We ran r2SCAN+U on ScInMo2O8 (space group P-3m1, no. 164) (remark: without LO-TO splitting) and found that its maximum zone-center phonon frequency (no LO-TO splitting) is 980 cm⁻¹.
We ran r²SCAN on Sr3CrN3 (space group P63/m, no. 176) (remark: without LO-TO splitting) and found that its maximum zone-center phonon frequency (no LO-TO splitting) is 847 cm⁻¹.
In the lab, HoAsO4 (I41/amd) shows a highest zone-centre phonon of 895 cm⁻¹ (polarised Raman). When zircon-type HoAsO4 is calculated with r²SCAN (remark: without LO-TO splitting), the maximum zone-center phonon frequency (no LO-TO splitting) is 893 cm⁻¹.
We ran r2SCAN+rVV10 on Sr5Se4S (space group I4/mmm) (remark: without LO-TO splitting) and found that its maximum zone-center phonon frequency (no LO-TO splitting) is 237 cm⁻¹.